Relaxed structures from a DFT study of Ce on Ta's site in LiTaO3 (R3c)

They can include metastable forms and reference structures, such as a clean host or a free molecule. Learned potentials proposed many of the starting structures, and made any amorphous part.

A periodic cell (CeLi38O114Ta37, charge +3), relaxed in r2SCAN with forces of up to 0.14 eV/Å left:
190
Lattice="7.706 10.3812 4.6005 12.8434 -1.483 -4.6005 -5.1374 11.8642 -4.6005" pbc="T T T"
O 8.456 8.938 -7.679
O 8.601 11.919 -7.703
O 6.083 10.479 -7.573
Li 5.038 8.876 -6.987
Li 7.664 13.482 -6.884
Ce 7.872 10.499 -6.322
Ta 10.297 5.957 -6.225
Ta 2.613 10.376 -6.187
Ta 10.254 14.81 -6.155
O 9.632 7.607 -5.272
O 12.2 3.023 -5.218
O 9.268 4.698 -5.192
O 6.795 5.7 -5.221
O 11.909 5.764 -5.201
O 4.594 7.507 -5.191
O 11.949 9.011 -5.197
O 1.6 9.062 -5.201
O 4.29 10.124 -5.238
O -0.961 10.178 -5.189
O 1.96 11.905 -5.221
O 12.197 11.918 -5.201
O 6.965 11.993 -5.174
O 4.139 13.508 -5.188
O 9.261 13.452 -5.236
O 11.903 14.613 -5.2
O 6.79 14.665 -5.225
O 9.626 16.348 -5.196
O 11.841 17.943 -5.206
O 7.009 8.904 -4.776
Li 0.067 11.818 -4.703
Li 10.277 2.984 -4.578
Li 7.868 7.135 -4.575
Li 12.999 7.317 -4.591
Li 2.554 7.372 -4.586
Li 12.816 16.295 -4.593
Li 5.114 11.831 -4.539
Li 7.707 16.317 -4.54
Li 10.412 12.118 -4.372
Ta 10.284 0.009 -3.896
Ta 7.699 4.412 -3.872
Ta 12.813 4.449 -3.859
Ta 10.583 8.712 -3.944
Ta 0.047 8.875 -3.9
O 7.945 9.599 -3.894
Ta -2.508 13.42 -3.949
Ta 2.577 13.356 -3.902
Ta 7.644 13.363 -3.868
Ta 12.884 13.365 -3.864
Ta 10.279 17.762 -3.858
Ta 15.381 17.76 -3.923
Ta 5.016 8.876 -3.763
Li -2.477 10.346 -3.238
O 8.634 8.647 -3.062
O 10.764 10.409 -3.093
O -1.632 8.67 -2.962
O 8.636 -0.218 -2.919
O 5.763 1.538 -2.949
O 10.91 1.533 -2.91
O 3.575 3.132 -2.935
O 8.703 3.115 -2.909
O 13.836 3.15 -2.901
O 11.168 4.24 -2.918
O 6.052 4.262 -2.903
O 3.192 5.998 -2.931
O 8.301 6.014 -2.931
O 13.493 5.979 -2.91
O 11.267 7.445 -2.853
O 0.99 7.56 -2.898
O 3.396 8.723 -2.878
O 13.716 8.676 -2.924
O 5.681 10.445 -2.892
O 16.038 10.436 -2.913
O 0.59 10.461 -2.945
O 3.524 12.041 -2.888
O 13.852 12.027 -2.909
O 8.695 12.061 -2.931
O 11.216 13.128 -2.914
O 0.879 13.156 -2.941
O 6.033 13.167 -2.868
O 16.328 13.161 -2.888
O -1.895 14.926 -2.945
O 3.193 14.891 -2.928
O 8.338 14.906 -2.932
O 13.508 14.907 -2.917
O 0.968 16.467 -2.881
O 6.118 16.491 -2.91
O 11.299 16.476 -2.89
O 16.406 16.499 -2.907
O 3.476 17.589 -2.925
O 8.627 17.594 -2.921
O 13.785 17.643 -2.876
O 10.905 19.321 -2.917
O 6.038 7.574 -2.773
O -1.734 12.065 -2.788
Li 7.688 1.462 -2.295
Li -0.009 5.918 -2.264
Li 15.416 5.913 -2.255
Li 10.272 14.83 -2.264
Li 7.705 19.262 -2.281
Li 5.053 5.896 -2.236
Li 10.199 5.864 -2.199
Li 2.499 10.397 -2.199
Li 12.856 10.396 -2.231
Li 15.429 14.847 -2.238
Li -0.009 14.87 -2.241
Li 5.128 14.855 -2.243
Li 7.567 10.572 -2.117
Ta 0.002 2.98 -1.589
Ta 5.142 2.99 -1.599
Ta 10.272 2.961 -1.568
Ta 17.951 7.411 -1.576
Ta 0.025 11.939 -1.637
Ta 10.246 11.855 -1.582
Ta 15.416 11.858 -1.568
Ta 2.577 16.31 -1.586
Ta 7.701 16.301 -1.585
Ta 12.865 16.306 -1.564
Ta 5.135 20.76 -1.631
Ta 7.597 7.314 -1.502
Ta 2.543 7.376 -1.538
Ta 12.916 7.381 -1.513
Ta 5.076 11.885 -1.549
O 1.695 2.789 -0.71
O 9.333 7.217 -0.671
O 9.241 10.526 -0.654
O 11.912 11.594 -0.686
O 1.636 20.543 -0.654
O 1.959 0.041 -0.616
O 4.171 1.624 -0.626
O 6.78 2.752 -0.632
O 4.479 4.495 -0.617
O 9.62 4.509 -0.634
O 1.54 6.075 -0.599
O 11.858 6.085 -0.593
O 4.203 7.179 -0.612
O 14.541 7.217 -0.596
O 1.939 8.939 -0.608
O 7.062 8.938 -0.641
O 12.206 8.923 -0.631
O 17.324 8.955 -0.637
O 14.413 10.535 -0.614
O 4.099 10.551 -0.587
O 19.538 10.551 -0.641
O 1.617 11.655 -0.628
O 6.754 11.651 -0.631
O 17.06 11.666 -0.614
O 4.454 13.415 -0.583
O 9.638 13.374 -0.619
O 14.767 13.396 -0.599
O 1.566 14.991 -0.613
O 6.683 15.009 -0.61
O 11.844 15.011 -0.609
O 4.208 16.121 -0.61
O 9.359 16.095 -0.635
O 1.908 17.845 -0.627
O 7.086 17.862 -0.641
O 4.148 19.44 -0.64
O 6.708 6.016 -0.541
Li 2.547 4.459 0.038
Li 10.267 8.89 -0.001
Li 7.681 13.35 0.037
Li 12.813 13.317 0.014
Li 5.167 17.814 -0.023
Li 7.711 4.407 0.074
Li 5.117 8.888 0.052
Li 15.441 8.909 0.056
Li 2.551 13.343 0.067
Ta 10.264 5.933 0.714
Ta 2.547 10.382 0.746
Ta 7.679 10.377 0.722
Ta 12.852 10.364 0.72
Ta 5.119 14.836 0.735
Ta 10.262 14.834 0.719
Ta 5.083 5.909 0.776
O 10.918 7.477 1.645
O 3.45 5.736 1.712
O 5.754 7.46 1.669
O 3.54 9.055 1.692
O 8.687 9.06 1.674
O 13.849 9.063 1.711
O 6.038 10.163 1.668
O 11.187 10.18 1.652
O 8.33 11.909 1.665
O 6.138 13.524 1.677
O 8.611 14.633 1.661
O 5.766 16.379 1.715
Li 7.677 7.428 2.311
Li 5.134 11.86 2.327
Li 10.254 11.872 2.276
Li 7.721 10.356 4.408

A periodic cell (CeLi38O114Ta37, atomic moments summing to 0.9 μB), relaxed in r2SCAN with forces of up to 0.20 eV/Å left:
190
Lattice="7.706 10.3812 4.6005 12.8434 -1.483 -4.6005 -5.1374 11.8642 -4.6005" pbc="T T T"
O 8.602 11.792 -7.652
O 8.482 8.897 -7.645
O 6.035 10.455 -7.644
Li 5.101 8.858 -6.877
Li 10.333 8.876 -6.868
Li 7.692 13.409 -6.878
Ta 10.272 5.941 -6.174
Ta 2.583 10.38 -6.174
Ce 7.71 10.388 -6.155
Ta 10.271 14.819 -6.173
O 12.203 3.01 -5.216
O 9.272 4.614 -5.213
O 6.781 5.713 -5.214
O 11.919 5.723 -5.215
O 4.455 7.438 -5.2
O 9.638 7.477 -5.218
O 6.623 8.808 -5.173
O 11.895 9.027 -5.197
O 1.572 9.065 -5.212
O -0.922 10.175 -5.216
O 4.23 10.166 -5.215
O 9.605 10.227 -5.162
O 1.934 11.913 -5.216
O 12.216 11.909 -5.212
O 6.89 12.096 -5.158
O 4.131 13.522 -5.211
O 9.26 13.501 -5.216
O 11.923 14.616 -5.216
O 6.789 14.68 -5.2
O 9.639 16.355 -5.214
O 11.846 17.959 -5.214
Li 10.28 2.971 -4.562
Li 0.01 11.856 -4.563
Li 12.84 16.311 -4.564
Li 7.73 7.345 -4.522
Li 2.548 7.413 -4.548
Li 12.86 7.393 -4.547
Li 5.074 11.885 -4.519
Li 10.326 11.911 -4.515
Li 7.72 16.334 -4.547
Ta 10.254 0.009 -3.899
Ta 7.711 4.439 -3.876
Ta 12.844 4.452 -3.875
Ta 0.005 8.894 -3.877
Ta 2.562 13.349 -3.875
Ta -2.544 13.358 -3.9
Ta 12.851 13.35 -3.877
Ta 10.273 17.795 -3.876
Ta 15.42 17.774 -3.898
Ta 5.122 8.879 -3.843
Ta 10.303 8.902 -3.85
Ta 7.693 13.365 -3.848
O 8.613 -0.196 -2.924
O 5.793 1.532 -2.916
O 10.918 1.521 -2.912
O 3.578 3.127 -2.923
O 8.711 3.126 -2.912
O 13.854 3.132 -2.918
O 6.061 4.247 -2.916
O 11.194 4.239 -2.923
O 3.211 5.975 -2.912
O 8.344 5.988 -2.925
O 13.503 5.975 -2.919
O 11.305 7.548 -2.912
O 0.995 7.568 -2.915
O -1.643 8.683 -2.918
O 3.454 8.687 -2.913
O 8.621 8.701 -2.941
O 13.777 8.691 -2.909
O 0.642 10.435 -2.924
O 5.802 10.431 -2.941
O 16.055 10.433 -2.925
O -1.576 12.031 -2.905
O 3.584 12.028 -2.922
O 8.708 12.015 -2.934
O 13.845 12.022 -2.916
O 0.921 13.139 -2.914
O 11.197 13.13 -2.923
O 16.328 13.148 -2.917
O -1.907 14.885 -2.925
O 3.218 14.875 -2.916
O 8.364 14.913 -2.914
O 13.491 14.878 -2.915
O 1.002 16.465 -2.916
O 6.138 16.483 -2.908
O 11.287 16.474 -2.92
O 16.417 16.454 -2.923
O 3.49 17.585 -2.925
O 8.628 17.603 -2.917
O 13.779 17.591 -2.912
O 10.915 19.329 -2.919
O 6.098 7.561 -2.846
O 10.961 10.401 -2.846
O 6.066 13.189 -2.843
Li 7.709 1.484 -2.255
Li -0.004 5.93 -2.258
Li 10.274 5.927 -2.26
Li 15.418 5.927 -2.258
Li 2.566 10.386 -2.257
Li 0.003 14.826 -2.256
Li 10.282 14.83 -2.259
Li 15.412 14.829 -2.257
Li 7.709 19.284 -2.259
Li 5.125 5.916 -2.239
Li 7.711 10.382 -2.221
Li 12.867 10.376 -2.237
Li 5.132 14.851 -2.238
Ta 0.01 2.968 -1.576
Ta 5.146 2.972 -1.583
Ta 10.282 2.968 -1.565
Ta 2.564 7.411 -1.569
Ta 7.696 7.406 -1.565
Ta 12.849 7.41 -1.572
Ta 17.976 7.421 -1.575
Ta 0.005 11.856 -1.565
Ta 5.14 11.881 -1.563
Ta 10.291 11.857 -1.563
Ta 15.407 11.865 -1.582
Ta 2.573 16.306 -1.582
Ta 7.711 16.316 -1.572
Ta 12.845 16.311 -1.571
Ta 5.138 20.749 -1.577
O 1.681 2.78 -0.662
O 17.304 8.964 -0.665
O 4.14 19.398 -0.664
O 1.939 0.048 -0.635
O 4.153 1.638 -0.63
O 6.789 2.763 -0.615
O 4.499 4.5 -0.621
O 9.627 4.505 -0.625
O 1.559 6.087 -0.617
O 6.718 6.087 -0.597
O 11.848 6.087 -0.614
O 4.21 7.199 -0.612
O 9.357 7.214 -0.622
O 14.503 7.201 -0.62
O 1.922 8.945 -0.616
O 7.069 8.948 -0.618
O 12.216 8.944 -0.613
O 4.142 10.537 -0.621
O 9.271 10.544 -0.615
O 14.408 10.543 -0.62
O 19.538 10.551 -0.636
O 1.661 11.66 -0.625
O 6.787 11.653 -0.617
O 11.925 11.673 -0.596
O 17.059 11.675 -0.633
O 4.482 13.387 -0.597
O 9.63 13.395 -0.621
O 14.767 13.396 -0.616
O 1.571 14.986 -0.615
O 6.702 15.003 -0.61
O 11.841 14.984 -0.622
O 4.22 16.102 -0.621
O 9.36 16.113 -0.615
O 1.916 17.833 -0.633
O 7.067 17.855 -0.62
O 1.647 20.545 -0.634
Li 7.712 4.446 0.046
Li 2.573 4.457 0.038
Li 5.14 8.891 0.04
Li 10.284 8.9 0.039
Li 15.405 8.894 0.036
Li 2.567 13.345 0.047
Li 7.704 13.35 0.039
Li 12.848 13.351 0.046
Li 5.148 17.788 0.036
Ta 5.135 5.929 0.736
Ta 10.278 5.935 0.723
Ta 2.574 10.376 0.724
Ta 7.708 10.38 0.733
Ta 12.849 10.378 0.736
Ta 5.139 14.835 0.735
Ta 10.272 14.83 0.725
O 3.491 5.724 1.69
O 5.781 7.463 1.677
O 10.93 7.469 1.667
O 3.576 9.047 1.669
O 8.711 9.056 1.681
O 13.85 9.058 1.692
O 6.059 10.175 1.68
O 11.199 10.171 1.677
O 8.354 11.912 1.679
O 6.144 13.51 1.677
O 8.62 14.628 1.67
O 5.784 16.362 1.69
Li 7.705 7.41 2.328
Li 5.137 11.867 2.327
Li 10.28 11.861 2.326
Li 7.71 10.381 4.581

A periodic cell (CeLi38O114Ta37, charge +2, atomic moments summing to 0.9 μB), relaxed in r2SCAN with forces of up to 0.15 eV/Å left:
190
Lattice="7.706 10.3812 4.6005 12.8434 -1.483 -4.6005 -5.1374 11.8642 -4.6005" pbc="T T T"
O 8.437 8.921 -7.68
O 6.069 10.484 -7.575
O 8.625 11.804 -7.602
Li 5.11 8.867 -6.876
Li 7.682 13.392 -6.863
Ta 10.282 5.987 -6.194
Ta 2.592 10.384 -6.192
Ce 7.779 10.356 -6.169
Ta 10.258 14.823 -6.153
O 12.208 3.025 -5.219
O 9.267 4.697 -5.193
O 6.766 5.705 -5.216
O 11.904 5.763 -5.201
O 4.438 7.423 -5.184
O 9.603 7.598 -5.209
O 6.624 8.83 -5.198
O 11.974 9.011 -5.208
O 1.569 9.072 -5.216
O -0.972 10.178 -5.176
O 4.229 10.162 -5.212
O 1.94 11.915 -5.221
O 12.195 11.905 -5.214
O 6.958 12.035 -5.171
O 4.142 13.518 -5.21
O 9.265 13.482 -5.222
O 11.912 14.609 -5.21
O 6.795 14.688 -5.21
O 9.628 16.362 -5.202
O 11.837 17.948 -5.211
Li 0.03 11.838 -4.675
Li 10.272 2.994 -4.579
Li 7.675 7.288 -4.619
Li 13.013 7.31 -4.574
Li 2.556 7.402 -4.551
Li 12.824 16.299 -4.564
Li 5.109 11.866 -4.55
Li 7.719 16.33 -4.533
Li 10.411 12.141 -4.377
Ta 10.607 8.77 -3.956
Ta 10.284 0.002 -3.885
Ta 12.845 4.448 -3.87
Ta 7.701 4.452 -3.871
Ta 0.041 8.88 -3.891
Ta 5.129 8.9 -3.861
Ta -2.543 13.398 -3.902
Ta 2.597 13.355 -3.917
Ta 7.651 13.373 -3.877
Ta 12.893 13.363 -3.863
Ta 15.368 17.752 -3.91
O 8.491 9.638 -3.778
Ta 10.29 17.774 -3.849
Li -2.5 10.363 -3.336
O 10.903 10.418 -3.028
O 8.62 -0.207 -2.927
O 5.776 1.532 -2.931
O 10.912 1.536 -2.911
O 3.579 3.115 -2.923
O 8.713 3.147 -2.912
O 13.839 3.133 -2.909
O 11.188 4.25 -2.921
O 6.058 4.259 -2.901
O 3.207 5.958 -2.908
O 8.321 6.04 -2.928
O 13.506 5.982 -2.912
O 11.304 7.469 -2.886
O 1.004 7.564 -2.908
O 6.159 7.594 -2.852
O -1.64 8.686 -2.944
O 3.472 8.662 -2.916
O 13.75 8.676 -2.926
O 5.753 10.437 -2.912
O 16.052 10.438 -2.917
O 0.631 10.452 -2.945
O 3.56 12.034 -2.91
O 13.859 12.021 -2.911
O 8.736 12.067 -2.95
O 11.223 13.132 -2.915
O 0.912 13.166 -2.933
O 6.05 13.177 -2.857
O 16.332 13.161 -2.895
O -1.904 14.912 -2.928
O 3.213 14.886 -2.931
O 8.345 14.912 -2.92
O 13.506 14.886 -2.916
O 11.281 16.443 -2.915
O 0.977 16.46 -2.886
O 6.127 16.488 -2.904
O 16.404 16.495 -2.897
O 3.481 17.59 -2.923
O 8.633 17.599 -2.913
O 13.747 17.588 -2.915
O 10.927 19.318 -2.903
O 8.783 8.695 -2.827
O -1.652 12.036 -2.836
Li 7.705 1.488 -2.292
Li 0.001 5.927 -2.26
Li 5.088 5.908 -2.259
Li 2.563 10.359 -2.256
Li 10.264 14.81 -2.274
Li 7.708 19.267 -2.265
Li 10.231 5.907 -2.215
Li 15.419 5.928 -2.248
Li 12.867 10.389 -2.249
Li 7.608 10.574 -2.157
Li -0.016 14.867 -2.238
Li 5.135 14.852 -2.227
Li 15.417 14.851 -2.233
Ta 0.057 11.941 -1.651
Ta 0.003 2.974 -1.582
Ta 5.135 2.977 -1.58
Ta 10.292 2.981 -1.586
Ta 2.588 7.402 -1.572
Ta 17.959 7.414 -1.574
Ta 5.098 11.886 -1.557
Ta 10.276 11.858 -1.574
Ta 15.421 11.869 -1.563
Ta 2.581 16.302 -1.587
Ta 7.717 16.305 -1.572
Ta 12.818 16.311 -1.55
Ta 5.127 20.751 -1.635
Ta 7.602 7.304 -1.473
Ta 12.911 7.392 -1.523
O 1.679 2.767 -0.67
O 9.339 7.214 -0.653
O 9.25 10.522 -0.669
O 11.925 11.623 -0.653
O 1.641 20.538 -0.652
O 1.958 0.021 -0.596
O 4.159 1.628 -0.618
O 6.789 2.755 -0.628
O 4.477 4.485 -0.604
O 9.625 4.512 -0.631
O 6.702 5.989 -0.553
O 1.55 6.102 -0.611
O 11.861 6.092 -0.598
O 4.238 7.174 -0.625
O 14.538 7.221 -0.595
O 1.96 8.948 -0.627
O 7.045 8.916 -0.61
O 12.208 8.934 -0.635
O 17.325 8.959 -0.645
O 4.127 10.546 -0.603
O 14.414 10.541 -0.612
O 19.548 10.55 -0.625
O 6.777 11.646 -0.637
O 1.645 11.666 -0.629
O 17.067 11.67 -0.622
O 4.477 13.406 -0.584
O 9.627 13.367 -0.621
O 14.782 13.403 -0.595
O 1.573 14.979 -0.619
O 6.693 15.013 -0.597
O 11.838 14.96 -0.619
O 4.214 16.111 -0.61
O 9.359 16.094 -0.613
O 1.914 17.835 -0.634
O 7.079 17.861 -0.631
O 4.15 19.434 -0.636
Li 2.545 4.457 0.027
Li 5.115 8.886 0.05
Li 10.274 8.889 -0.006
Li 15.438 8.914 0.048
Li 12.842 13.33 0.033
Li 7.689 13.351 0.036
Li 5.161 17.807 0.009
Li 7.719 4.397 0.075
Li 2.571 13.347 0.069
Ta 10.273 5.923 0.72
Ta 2.566 10.389 0.732
Ta 7.684 10.381 0.723
Ta 12.854 10.374 0.724
Ta 5.134 14.849 0.749
Ta 10.274 14.82 0.725
Ta 5.083 5.905 0.778
O 3.446 5.739 1.705
O 5.759 7.45 1.673
O 10.929 7.47 1.652
O 3.56 9.055 1.68
O 8.695 9.053 1.668
O 13.841 9.052 1.694
O 6.048 10.169 1.672
O 11.191 10.181 1.661
O 8.341 11.901 1.674
O 6.14 13.517 1.685
O 8.62 14.618 1.665
O 5.76 16.387 1.722
Li 7.679 7.416 2.329
Li 5.131 11.864 2.336
Li 10.271 11.865 2.318
Li 7.721 10.347 4.554

A periodic cell (CeLi38O114Ta37, charge -2, atomic moments summing to 0.9 μB), relaxed in r2SCAN with forces of up to 0.10 eV/Å left:
190
Lattice="7.706 10.3812 4.6005 12.8434 -1.483 -4.6005 -5.1374 11.8642 -4.6005" pbc="T T T"
Li 7.707 10.387 -9.127
O 8.492 8.875 -7.647
O 6.013 10.455 -7.649
O 8.619 11.811 -7.65
Li 5.124 8.856 -6.87
Li 10.318 8.901 -6.865
Li 7.681 13.378 -6.863
Ta 10.267 5.938 -6.175
Ta 2.583 10.385 -6.174
Ta 10.275 14.818 -6.176
Ce 7.706 10.382 -6.033
O 12.206 3.004 -5.213
O 9.264 4.614 -5.21
O 6.76 5.705 -5.209
O 11.916 5.714 -5.217
O 4.362 7.395 -5.176
O 9.643 7.466 -5.207
O 11.967 8.976 -5.177
O 1.563 9.069 -5.215
O -0.929 10.174 -5.212
O 4.215 10.164 -5.202
O 1.936 11.919 -5.213
O 12.232 11.896 -5.21
O 6.84 12.218 -5.151
O 4.134 13.54 -5.208
O 9.269 13.515 -5.201
O 11.926 14.609 -5.211
O 6.795 14.774 -5.175
O 9.646 16.36 -5.217
O 11.848 17.964 -5.212
O 6.558 8.706 -5.146
O 9.732 10.221 -5.145
Li 10.28 2.969 -4.546
Li 7.728 7.327 -4.535
Li 2.524 7.419 -4.526
Li 12.864 7.37 -4.527
Li 0.005 11.857 -4.546
Li 5.059 11.898 -4.527
Li 10.338 11.927 -4.527
Li 12.84 16.312 -4.545
Li 7.736 16.353 -4.527
Ta 10.267 -0.002 -3.874
Ta 7.704 4.435 -3.87
Ta 12.857 4.453 -3.882
Ta 0.001 8.885 -3.881
Ta 5.158 8.86 -3.866
Ta 10.301 8.933 -3.865
Ta -2.565 13.356 -3.875
Ta 2.56 13.356 -3.869
Ta 7.667 13.351 -3.866
Ta 12.859 13.35 -3.87
Ta 10.266 17.804 -3.882
Ta 15.422 17.789 -3.876
O 8.602 -0.188 -2.919
O 5.805 1.535 -2.911
O 10.91 1.547 -2.914
O 3.581 3.12 -2.923
O 8.705 3.138 -2.906
O 13.856 3.126 -2.915
O 6.053 4.248 -2.915
O 11.195 4.249 -2.932
O 3.204 5.949 -2.89
O 8.335 5.996 -2.93
O 13.514 5.97 -2.914
O 11.333 7.541 -2.909
O 0.984 7.558 -2.914
O -1.649 8.683 -2.915
O 3.437 8.661 -2.908
O 8.625 8.701 -2.932
O 13.797 8.697 -2.89
O 0.653 10.427 -2.932
O 5.797 10.428 -2.932
O 16.059 10.438 -2.925
O -1.544 12.025 -2.912
O 3.598 12.03 -2.928
O 8.706 12.015 -2.932
O 13.846 12.013 -2.915
O 0.937 13.137 -2.906
O 11.193 13.116 -2.929
O 16.321 13.157 -2.911
O -1.893 14.891 -2.92
O 3.225 14.88 -2.915
O 8.355 14.942 -2.911
O 13.481 14.866 -2.908
O 16.414 16.439 -2.919
O 0.999 16.451 -2.911
O 6.122 16.497 -2.89
O 11.275 16.468 -2.932
O 3.483 17.585 -2.923
O 8.625 17.616 -2.914
O 13.759 17.571 -2.912
O 10.917 19.334 -2.917
O 6.071 7.549 -2.787
O 10.981 10.38 -2.789
O 6.073 13.213 -2.791
Li -0.002 5.923 -2.254
Li 10.276 5.941 -2.27
Li 15.421 5.932 -2.253
Li 2.578 10.375 -2.271
Li 10.269 14.824 -2.271
Li 7.702 19.285 -2.253
Li 7.722 1.494 -2.247
Li 5.118 5.907 -2.22
Li 7.708 10.379 -2.219
Li 12.877 10.374 -2.22
Li 0.005 14.809 -2.247
Li 15.394 14.835 -2.248
Li 5.128 14.859 -2.221
Ta 0.023 2.965 -1.569
Ta 5.141 2.965 -1.575
Ta 10.31 2.983 -1.554
Ta 2.578 7.427 -1.581
Ta 7.693 7.412 -1.568
Ta 12.83 7.415 -1.581
Ta 17.973 7.432 -1.568
Ta -0.001 11.827 -1.554
Ta 5.144 11.876 -1.568
Ta 10.287 11.853 -1.567
Ta 15.413 11.865 -1.576
Ta 2.569 16.311 -1.575
Ta 7.715 16.3 -1.58
Ta 12.814 16.333 -1.554
Ta 5.129 20.744 -1.568
O 1.701 2.783 -0.678
O 17.292 8.978 -0.678
O 4.132 19.382 -0.676
O 1.941 0.048 -0.631
O 4.161 1.634 -0.635
O 6.791 2.769 -0.609
O 4.504 4.502 -0.62
O 9.614 4.525 -0.632
O 1.555 6.087 -0.621
O 6.731 6.083 -0.577
O 11.851 6.091 -0.599
O 4.209 7.192 -0.598
O 9.361 7.222 -0.621
O 14.504 7.199 -0.623
O 1.921 8.939 -0.6
O 12.219 8.946 -0.6
O 7.069 8.952 -0.609
O 4.147 10.529 -0.621
O 9.266 10.541 -0.608
O 14.402 10.546 -0.618
O 19.542 10.552 -0.632
O 6.79 11.65 -0.608
O 1.682 11.658 -0.632
O 11.918 11.683 -0.577
O 17.057 11.682 -0.637
O 4.478 13.376 -0.579
O 9.617 13.392 -0.623
O 14.76 13.393 -0.611
O 1.575 14.981 -0.609
O 6.697 15.005 -0.6
O 11.827 14.96 -0.631
O 4.219 16.095 -0.62
O 9.353 16.114 -0.601
O 1.907 17.826 -0.636
O 7.067 17.858 -0.622
O 1.643 20.543 -0.63
Li 7.717 4.447 0.049
Li 2.581 4.46 0.035
Li 5.139 8.887 0.043
Li 10.285 8.9 0.043
Li 15.398 8.899 0.035
Li 2.566 13.338 0.048
Li 7.701 13.351 0.043
Li 12.843 13.354 0.049
Li 5.145 17.78 0.034
Ta 5.145 5.93 0.741
Ta 10.27 5.937 0.719
Ta 2.577 10.383 0.719
Ta 7.708 10.38 0.739
Ta 12.844 10.385 0.742
Ta 5.135 14.826 0.74
Ta 10.275 14.822 0.719
O 3.5 5.729 1.696
O 5.786 7.465 1.681
O 10.925 7.474 1.664
O 3.581 9.047 1.664
O 8.707 9.052 1.684
O 13.841 9.061 1.696
O 6.058 10.181 1.684
O 11.195 10.173 1.683
O 8.36 11.91 1.684
O 6.144 13.505 1.682
O 8.616 14.621 1.663
O 5.785 16.354 1.692
Li 7.703 7.407 2.347
Li 5.135 11.87 2.345
Li 10.285 11.862 2.346

A periodic cell (CeLi16O48Ta15, charge +1), relaxed in r2SCAN with forces of up to 0.16 eV/Å left:
80
Lattice="5.1374 -8.8982 0 -5.1374 -8.8982 0 -5.1374 -2.9661 -9.201" pbc="T T T"
Li -5.122 -11.854 -9.119
Li -2.489 -7.512 -9.039
Ta -5.132 -14.832 -8.482
Ta -2.587 -10.408 -8.499
Ta -7.656 -10.341 -8.492
Ta -5.323 -6.185 -8.538
O -3.969 -4.677 -8.15
O -1.642 -11.828 -7.654
O -4.207 -19.368 -7.638
O -7.027 -8.787 -7.55
O -4.105 -16.145 -7.519
O -6.762 -15.109 -7.518
O -4.502 -13.305 -7.519
O -6.689 -11.682 -7.514
O -4.212 -10.608 -7.511
O -1.946 -8.874 -7.521
O -4.186 -7.323 -7.517
O -1.665 -14.955 -7.413
Li -5.161 -17.752 -6.975
Li -7.491 -13.408 -6.838
Li -2.642 -13.336 -6.812
Li -5.14 -8.953 -6.828
Ta -5.129 -11.89 -6.163
Ce 0.053 -11.938 -6.238
Ta -2.576 -7.43 -6.164
Ta -2.592 -16.319 -6.14
O -3.252 -5.868 -5.276
O -3.565 -17.71 -5.241
O -3.274 -14.842 -5.158
O -6.091 -13.24 -5.226
O -3.471 -12.094 -5.209
O -5.747 -10.355 -5.188
O -3.577 -8.749 -5.193
O -6.089 -7.655 -5.183
O -0.928 -7.614 -5.222
O -3.252 -3.169 -5.221
O -1.075 -13.368 -5.129
O -0.777 -10.272 -5.134
Li -2.638 -10.399 -4.68
Li -0.032 -5.951 -4.593
Li -0.014 -14.894 -4.496
Li -2.485 -1.521 -4.516
Ta 0.041 -8.972 -3.968
Ta -5.133 -8.91 -3.861
Ta -2.577 -4.46 -3.878
Ta -2.557 -13.375 -3.845
O 0.694 -7.396 -2.951
O -1.539 -5.808 -2.956
O -1.641 -18.051 -2.906
O -1.6 -14.697 -2.852
O 0.907 -13.563 -2.939
O -4.248 -13.538 -2.894
O 0.986 -10.26 -2.922
O -1.618 -9.002 -2.882
O -4.506 -7.361 -2.93
O -1.93 -2.951 -2.888
O -2.007 -11.842 -2.777
O -4.131 -10.224 -2.848
Li -5.188 -11.868 -2.465
Li -0.005 -11.902 -2.223
Li 2.607 -7.464 -2.247
Li -2.595 -7.316 -2.235
Ta -2.45 -10.197 -1.667
Ta 0.063 -6.049 -1.696
Ta -0.011 -14.84 -1.569
Ta 2.555 -10.404 -1.566
O -3.191 -8.752 -0.679
O 1.895 -8.85 -0.668
O -3.466 -6.118 -0.67
O -0.667 -4.452 -0.666
O -0.999 -16.173 -0.626
O -0.642 -13.302 -0.61
O 1.552 -11.737 -0.619
O -0.903 -10.565 -0.605
O -0.978 -7.255 -0.635
O 1.653 -6.142 -0.626
O -0.953 -1.761 -0.591
O -3.532 -11.366 -0.184
Li -5.122 -8.921 -0.183
Li 2.437 -13.403 -0.019
